DFT results

Task: estimate the HISS result for the (110) face of Al$_{2}$SSi (I$\bar{4}$2d) (11.7 Å thick film).
Answer: calculated band-gap energy 1.44 eV

In the lab, undoped ZrS3 (P21/m) shows an optical gap of 2.0 eV (rounded literature value).
Q: What does DD-PBE0 give for Ag substituting for Zr (AgZr) in zirconium sulfide (ZrS$_{3}$) (P2$_{1}$/m) (doped with 12.5% silver) (remark: doubtful)?
A: The calculated largest gap near E$_{F}$ is 0.628 eV.

Task: estimate the HISS+SOC result for the (11$\bar{2}$0) face of C$_{4}$Mo$_{2}$SiZr (P3m1) (6.8 Å thick film) (remark: doubtful: it includes the strain energy of another functional's geometry).
Answer: surface energy 2.15 J/m^2

Task: estimate the GGA-PBEsol result for orthorhombic Ca2AuN(1 1 0) (Cmcm, no. 63) (3.4 Å film).
Answer: surface energy 0.88 J/m^2

Task: estimate the HSE result for the (101) face of barium iridium boride (BaIr$_{2}$B$_{2}$) (I4/mmm) (7.4 Å thick film).
Answer: workfunction 4.34 eV

Task: estimate the vdW-DF3-opt2 result for the (100) face of titanium niobium antimonide (TiNbSb) (P4/nmm) (8.8 Å thick film).
Answer: DOS within ~0.2 eV of E$_{F}$ 1.014 states/eV per atom

Task: estimate the LAK result for BiIn$_{2}$Pd$_{4}$SbZr$_{4}$ (I$\bar{4}$) (remark: doubtful: it includes the strain energy of another functional's geometry).
Answer: E$_{form}$ -0.60 eV/atom

Task: estimate the SevenNet-l3i5 (machine-learned potential) result for Ta substituting for In (TaIn) in TlSe-type GaInTe$_{2}$ (1 of 8 replaced) (remark: doubtful: the cell's symmetry or starting geometry may have kept it from a lower structure).
Answer: substitution energy E$_{sub}$ 2.70 eV

Task: estimate the optPBE-vdW result for Zn substituting for Pd in PdNi2Sn (P4/mmm) (1 in 8) (remark: doubtful: it includes the strain energy of another functional's geometry).
Answer: substitution energy E$_{sub}$ 0.29 eV

Q: What does PBEsol+D3 give for sodium lithium gold bromide (NaLi$_{3}$Au$_{4}$Br$_{8}$) (R$\bar{3}$m) (remark: doubtful: it relaxed to a cell whose proportions differ from the given one's by over 8%)?
A: The direction-averaged hole mass m$_{h}$ (harmonic mean) is 1.080 m₀.

Task: estimate the GGA-PBEsol result for intermetallic Pt$_{4}$In (Imma).
Answer: V/N 16.0 Å^3/atom

Task: estimate the HSE result for intermetallic FeIr$_{2}$Ga$_{4}$ (C2/m).
Answer: DOS within ~0.4 eV of E$_{F}$ 0.253 states/eV per atom, spin polarisation near the Fermi level -23.84 % and maximum local spin moment 3.116 μ_B